DFT results

When B33 NiTi in Cmcm, no. 63 (-0.5% biaxial strain parallel to (001)) is calculated with HSEsol, the volume is 13.0 Å³ per atom. When unstrained NiTi (P21/m) is measured, the volume is 13.68 Å³/atom (diffraction). We ran PET-OMat-S+D3(BJ) (machine-learned potential) on rhombohedral Cu₂GeCl₆ in R-3, no. 148 and found that its volume is 21.2 Å³ per atom. We ran DFT-r2SCAN on Pb2SiGe3 in Cm (at 2 GPa) and found that its volume is 26.8 Å³ per atom. When zinc-blende InSb is calculated with DFT-r2SCAN, the volume is 35.2 Å³ per atom. When InSb (F-43m) is measured, the volume is 34.12 Å³/atom (diffraction). We ran DFT-HSE06 on rhombohedral La₂ZnPtO₆ in R-3, no. 148 and found that its volume is 12.5 Å³ per atom. When orthorhombic Mg₂GaSi in Amm2, no. 38 is calculated with r2SCAN+SOC, the volume is 19.2 Å³ per atom. We ran DFT-r2SCAN on tetragonal InBN₂ in P-4m2, no. 115 and found that its volume is 10.0 Å³ per atom. When orthorhombic Ti₃Fe in Immm, no. 71 is calculated with DFT-PBEsol, the volume is 14.4 Å³ per atom. We ran r2SCAN-L on B4 MgSe (+3.6% biaxial strain parallel to (11-20)) and found that its volume is 27.0 Å³ per atom. We ran DFT-r2SCAN on orthorhombic ScRuNiZn in Pmmm, no. 47 and found that its volume is 14.0 Å³ per atom. We ran MACE-MPA-0 (machine-learned potential) on hexagonal NaIBr₂ in P6₃/mmc, no. 194 and found that its volume is 40.6 Å³ per atom. When monoclinic Mg₄NbS₃O₂ in Cm, no. 8 is calculated with SG4, the volume is 14.2 Å³ per atom. When triclinic Cu₂Hg₂Sc₂TeS₅ in P1, no. 1 is calculated with HISS, the volume is 23.9 Å³ per atom. We ran WC on cubic Cd₃GeN in Pm-3m, no. 221 and found that its volume is 18.8 Å³ per atom. When BaCaF2 in C2/m is calculated with r2SCAN0+SOC, the volume is 26.2 Å³ per atom. When tetragonal LiAlO₂ in I-42d, no. 122 is calculated with HISS, the volume is 10.0 Å³ per atom. In the lab, LiAlO2 (P41212) shows a volume of 10.43 Å³/atom (345 K, diffraction). We ran vdW-DF-cx on φ-AgIn2 in I4/mcm (at 1 GPa) and found that its volume is 21.7 Å³ per atom. Measurements on AgIn2 (I4/mcm) at ambient pressure find a volume of 22.17 Å³/atom (diffraction). We ran r2SCAN+D3(BJ) on orthorhombic BrI in Cmcm, no. 63 (remark: doubtful: it relaxed to a cell whose proportions differ from the given one's by over 8%) and found that its volume is 37.4 Å³ per atom. When tetragonal CuIn₂AsS₂ in I-4m2, no. 119 is calculated with r2SCAN+D3(BJ)-ATM, the volume is 23.3 Å³ per atom. We ran r2SCAN+D3(BJ)+SOC on Hf2IrAg in P4/mmm and found that its volume is 18.0 Å³ per atom. When orthorhombic WMoRhPt in Pmmm, no. 47 is calculated with DFT-r2SCAN, the volume is 14.9 Å³ per atom. When SnSi3Ge6 in Cm is calculated with CAM-B3LYP, the volume is 23.0 Å³ per atom. We ran rigid-ion Morse (force field) on pseudowollastonite-type SrSiO₃ (-0.8% biaxial strain parallel to (100)) and found that its volume is 15.3 Å³ per atom. Experimentally, unstrained SrSiO3 (C2/c) has a volume of 14.87 Å³/atom (293 K, diffraction). When Mg2PtO4 in Cmmm is calculated with DFT-PBEsol, the volume is 11.1 Å³ per atom. When PtB in P63/mmc is calculated with vdW-DF3-opt1, the volume is 10.9 Å³ per atom. Experiment gives it a volume of 9.91 Å³/atom (diffraction). We ran MACE-MPA-0 (machine-learned potential) on rhombohedral Pt₃S₈ in R-3, no. 148 (remark: doubtful: it relaxed to a cell whose proportions differ from the given one's by over 8%) and found that its volume is 18.0 Å³ per atom. We ran MACE-MPA-0 (machine-learned potential) on cubic MgZn₃O₄ in P-43m, no. 215 (-3% uniaxial strain parallel to [001]) and found that its volume is 12.3 Å³ per atom. We ran DFT-r2SCAN on tetragonal Ba₃Ga₂O₆ in I4/mmm, no. 139 and found that its volume is 15.4 Å³ per atom. When tetragonal V₃Cr₅ in P4/mmm, no. 123 is calculated with DFT-HSE06, the volume is 11.7 Å³ per atom. When MgZn4Se3Te2 in Cm (+2% biaxial strain in the (001) plane) is calculated with PET-MAD-S 1.6 (machine-learned potential), the volume is 26.2 Å³ per atom. We ran r2SCAN+D4+SOC on monoclinic TeSbI in P2₁/m, no. 11 and found that its volume is 37.7 Å³ per atom. In experiments on TeSbI (C2/m), the volume is 34.63 Å³/atom (diffraction). We ran DFT-HSE06 on rock-salt TaC in Fm-3m (+3% uniaxial strain along [110]) and found that its volume is 11.2 Å³ per atom. As measured, unstrained TaC (Fm-3m) has a volume of 11.04 Å³/atom (diffraction).